Q: What does DFT (r2SCAN) give for CsBaInI₄ in #19?
A: The calculated density is 4.45 g/cm³, the decomposition energy (negative if stable) is 28 meV atom⁻¹ and the atomisation energy per atom is 3.00 eV per atom.

Task: estimate the optB86b-vdW result for Li7Cu4Cl3 in Cmmm (no spin).
Answer: calculated density 3.13 g/cm³ and DOS(EF) 0.169 per eV per atom

Task: estimate the a learned potential, on a structure that the potential relaxed and DFT didn't result for Os6Ir2B11H in R3m.
Answer: volume of the MLFF-optimized structure without DFT optimization 9.45 A^3/atom, MLIP formation energy (MLIP-relaxed structure, no DFT relaxation) -0.149 eV per atom and MLIP energy above competing phases (MLIP-relaxed structure, no DFT relaxation) 34 meV atom⁻¹

Q: What does DFT-PBE give for FeAs₂P₂ in #20?
A: The volume per atom is 16.1 A^3/atom.

Task: estimate the r²SCAN+rVV10 result for La₂MgGe₂ in #127.
Answer: current spin polarization P (majority minus minority) 0.0 %, root mean square Fermi velocity 3.83 10⁵ m/s, minimum plasma frequency over all directions 2.16 eV, ρλ 38.6 10⁻¹⁶ Ω m², ρ0λ along the optimal transport axis 35.5 10⁻¹⁶ Ω m² and ρ0λ along the worst transport axis 40.4 10⁻¹⁶ Ω m²

Q: What does time-dependent r²SCAN give for LiCl in Pm-3n?
A: The main EELS peak energy (TDDFT) is 18.2 eV.

Task: estimate the r²SCAN+rVV10 result for NaBa₂O in #166.
Answer: max. atomic moment 0.10 μB, saturation magnetisation μ_0M_s 0.05 T and lowest energy among non-FM spin configurations, referenced to FM 25 meV per magnetic atom

Q: What does PBE0 give for Cs2HfF6 in Fm-3m?
A: The magnetic moment is 0.00 μB/atom.

Q: What does r²SCAN+rVV10 give for Li₅AgBr₆ in #156?
A: The volume per atom is 25.3 A^3/atom.

Q: What does hybrid DFT (HSE06) give for alpha-BiBr in #12?
A: The calculated VBM–CBM gap is 1.07 eV.
In the lab, it shows a band gap of 0.26 eV (4.2 K, scanning tunnelling spectroscopy away from step edges).

Task: estimate the isotropic Eliashberg theory in PBEsol result for ordered RaSr₀.₅Ca₀.₅ in #216.
Answer: isotropic Migdal–Eliashberg critical temperature 0.0 K

Task: estimate the DFT (r2SCAN) result for Mg₂PdIn₂ in #123 (wavelength: 633, thickness: 10).
Answer: CIE b* 7, chroma in the L*a*b* color space 7, flat-surface solar absorptance 16 %, visible light transmittance of a film 10 nm thick 22 %, width of the photon-energy interval showing hyperbolic behaviour 0.00 eV and reflectance difference between polarizations at 633 nm 2 points